Simulation summary

Q: What does HSEsol give for rhombohedral Hf3S2SeTe3 (R3)?
A: The theoretical band gap is 0.22 eV.

Task: estimate the vdW-DF3-opt2 result for monoclinic WNb4 (C2/m).
Answer: theoretical band gap 0.00 eV

Task: estimate the rVV10 result for TiZr3SSe7 (P3m1) (+3.6% biaxial strain in the (0001) plane, other dimensions held) (remark: doubtful: the gap is so narrow that the bands may be crossed or inverted).
Answer: theoretical band gap 0.11 eV

Task: estimate the DFT-HSE06 result for In4Sn4Bi3Sb (P-43m) (at 2 GPa).
Answer: theoretical band gap 0.00 eV

Q: What does DFT (LDA) give for tetragonal ordered Ge0.25Si0.75 (P-4m2)?
A: The theoretical band gap is 0.41 eV.

Q: What does DFT-PBEsol give for Zn3InAlS6 (R3) (on the lattice of Zn3InAlSe6)?
A: The theoretical band gap is 1.55 eV.

Q: What does HISS give for 2H-NbSe2 (P63/mmc) (+3% uniaxial strain along [1-100])?
A: The theoretical band gap is 0.00 eV.
Measurements on unstrained NbSe2 (2H, P63/mmc) find a band gap of 0 eV (a metal, no gap).

Task: estimate the DFT-HSE06 result for La2Sc3LuO9 (P3m1).
Answer: theoretical band gap 4.98 eV

Task: estimate the optB86b-vdW result for tetragonal HfZrCN (P4mm).
Answer: theoretical band gap 0.00 eV

Task: estimate the DFT-HSE06 result for tetragonal CaIn2Sb (P4/mmm).
Answer: theoretical band gap 0.00 eV

Task: estimate the DFT (LDA) result for Mo2W5 (R-3m).
Answer: theoretical band gap 0.00 eV

Q: What does DD-RSH-CAM give for RbLi2SbCl6 (R-3)?
A: The theoretical band gap is 5.54 eV.

Q: What does HSE06+D3 give for trigonal Ca2PbCl6 (P-31m) (+1.5% biaxial strain in the (0001) plane)?
A: The theoretical band gap is 5.05 eV.

Q: What does DFT-r2SCAN give for orthorhombic H4Hg2N2BrCl (Pmm2) (-2.4% biaxial strain in the (001) plane)?
A: The theoretical band gap is 2.71 eV.

Task: estimate the DFT-HSE06 result for trigonal Sn3Zr2SSe9 (P3m1).
Answer: theoretical band gap 0.93 eV

Q: What does HSE06+D3(BJ) give for rhombohedral In3Te4 (R-3m) (+6.75% shear strain between [11-20] and [0001])?
A: The theoretical band gap is 0.00 eV.

Q: What does DFT (LDA) give for triclinic Rb4In4As3P (P1)?
A: The theoretical band gap is 0.27 eV.

Task: estimate the HISS+SOC result for orthorhombic NaIn2Cl3 (Immm).
Answer: theoretical band gap 2.51 eV

Task: estimate the DFT-r2SCAN result for monoclinic HfZr2VN4 (Cm) (+1.5% uniaxial strain along [100]).
Answer: theoretical band gap 0.00 eV

Task: estimate the GW (G₀W₀@HSE06) result for Hf3Br2Cl4 (P3m1).
Answer: theoretical band gap 1.44 eV

Task: estimate the DFT-HSE06 result for monoclinic Hg3AsI3 (Pm).
Answer: theoretical band gap 1.02 eV

Task: estimate the SOGGA11 result for tetragonal Ca6SnSiO2 (P4/mmm) (-2.4% biaxial strain in the (110) plane).
Answer: theoretical band gap 0.17 eV

Task: estimate the DFT-HSE06 result for rhombohedral Ga4B3P7 (R3) (on the lattice of Ga4B3As7).
Answer: theoretical band gap 2.15 eV

Task: estimate the HSE12s+SOC result for orthorhombic RuNi5Si6 (Pmm2).
Answer: theoretical band gap 0.00 eV

Task: estimate the DFT-PBEsol result for monoclinic In4AlGa5As8Bi2 (C2).
Answer: theoretical band gap 0.00 eV

Task: estimate the DFT-r2SCAN result for cubic CuAlC4N4 (P-43m).
Answer: theoretical band gap 3.20 eV

Q: What does DD-RSH-CAM give for rhombohedral RbBrF2 (R-3m)?
A: The theoretical band gap is 7.85 eV.

Task: estimate the DFT-r2SCAN result for Cd2Mg3S3Se2 (Imm2) (+1.6% biaxial strain in the (010) plane).
Answer: theoretical band gap 2.38 eV

Task: estimate the DFT-PBEsol result for tetragonal LaCo2B2 (I4/mmm) (+3% uniaxial strain along [001]).
Answer: theoretical band gap 0.00 eV
In the lab, unstrained LaCo2B2 (I4/mmm) shows a band gap of 0 eV (metallic, no gap).

Task: estimate the DFT-PBEsol result for trigonal ScTa6Nb2 (P-3m1) (+2% uniaxial strain along [11-20], other dimensions held).
Answer: theoretical band gap 0.00 eV

Q: What does DFT-HSE06 give for monoclinic Li2Se2SbPS2 (Pm)?
A: The theoretical band gap is 0.00 eV.

Q: What does CAM-B3LYP give for trigonal Ba2PbS3 (P-3m1) (P3m1 order with 33% unlike pairs)?
A: The theoretical band gap is 5.43 eV.